Computed values

vacancy-ordered double perovskite dipotassium hexabromoplatinate (space group Fm-3m, #225) / PET-OMat-S (machine-learned potential) / mean atomic volume: 33 A^3/atom [measured: volume 30.80 Å³/atom (diffraction)]
In5GaP3Sb3 (space group Pm, #6) / GGA-PBEsol / mean atomic volume: 29 A^3/atom
wulfenite (lead molybdenum oxide) / GGA-PBE / mean atomic volume: 16 A^3/atom [measured: volume 14.90 Å³/atom (diffraction)]
tetratantalum hafnium pentacarbide (space group C2/m, #12) / PET-OMAD-S (machine-learned potential) / mean atomic volume: 11 A^3/atom
LaLuN2 (space group P4/mmm, #123) / rSCAN / mean atomic volume: 16 A^3/atom
SnSiC2 (space group P-4m2, #115) / GGA-PBEsol / mean atomic volume: 13 A^3/atom
FeTi2S2Se2 (space group C2/m) / MACE-MPA-0 (machine-learned potential) / mean atomic volume: 17 A^3/atom
V4Co2Ni2Si3Ge (space group Fmm2, #42) / GGA-PBE / mean atomic volume: 14 A^3/atom
gallium(III) antimonide / GGA-PBE / mean atomic volume: 30 A^3/atom
Al3InGaP3As2 (space group Pm) / MACE-MPA-0 (machine-learned potential) / mean atomic volume: 23 A^3/atom
LaSc2S3 (space group Immm) / GGA-PBEsol / mean atomic volume: 20 A^3/atom
PtNi2CuAl6 (space group P3m1, #156) / GGA-PBEsol / mean atomic volume: 14 A^3/atom
iron diantimonide (space group Pnnm, #58) / SevenNet-0 (machine-learned potential) / mean atomic volume: 20 A^3/atom [measured: volume 20.32 Å³/atom (diffraction)]
Y3TlZnAs2P2 (space group Cmm2, #35) / GGA-PBEsol / mean atomic volume: 30 A^3/atom
InAlO3 (space group R3c, #161) / PW91 / mean atomic volume: 11 A^3/atom
TiNbVTaO8 (space group Pm, #6) / MACE-MPA-0 (machine-learned potential) / mean atomic volume: 12 A^3/atom
HfTiN2 (space group P-3m1) / MACE-MPA-0 (machine-learned potential) / mean atomic volume: 11 A^3/atom
Pt2GeSi (space group Pmn21) / PET-MAD-S 1.6 (machine-learned potential) / mean atomic volume: 16 A^3/atom
IrPtAu2 (space group P-6m2) / DFT-LDA / mean atomic volume: 15 A^3/atom
SnSi3C4 (space group Amm2) / MACE-MPA-0 (machine-learned potential) / mean atomic volume: 12 A^3/atom
K2NaCl3 (space group I4/mmm, #139) / PET-OMat-S (machine-learned potential) / mean atomic volume: 30 A^3/atom
V4Sn3GeH4 (space group P-6m2, #187) / MACE-MPA-0 (machine-learned potential) (remark: doubtful: it relaxed to a cell whose proportions differ from the given one's by over 8%) / mean atomic volume: 12 A^3/atom
SiO2 (space group P6222) / MACE-MPA-0 (machine-learned potential) / mean atomic volume: 14 A^3/atom [measured: volume 13.23 Å³/atom (diffraction)]
Sn3SiO8 (space group P2, #3) / GGA-PBEsol / mean atomic volume: 11 A^3/atom
Mn3Sn (space group P6_3/mmc, #194) / GGA-PBEsol / mean atomic volume: 13 A^3/atom
thorium monophosphide (space group Pm-3m, #221) / GGA-PBEsol / mean atomic volume: 22 A^3/atom [measured: ThP (Fm-3m): volume 24.62 Å³/atom (diffraction)]
lutetium orthotantalate (space group P2/c, #13) / GGA-PBE / mean atomic volume: 13 A^3/atom [measured: volume 11.92 Å³/atom (diffraction)]
LaGe2TaO8 (space group I-4m2) / SevenNet-l3i5 (machine-learned potential) / mean atomic volume: 13 A^3/atom
Zn4SO3 (space group Pm-3m, #221) / GGA-PBEsol / mean atomic volume: 11 A^3/atom
Cs2Li2SiO4 (space group P-1) / GGA-PBE / mean atomic volume: 17 A^3/atom
Sc5InO9 (space group Cm, #8) / SevenNet-0 (machine-learned potential) / mean atomic volume: 12 A^3/atom
H16AsP3F4 (space group Cm) / PBE+D3(BJ) / mean atomic volume: 23 A^3/atom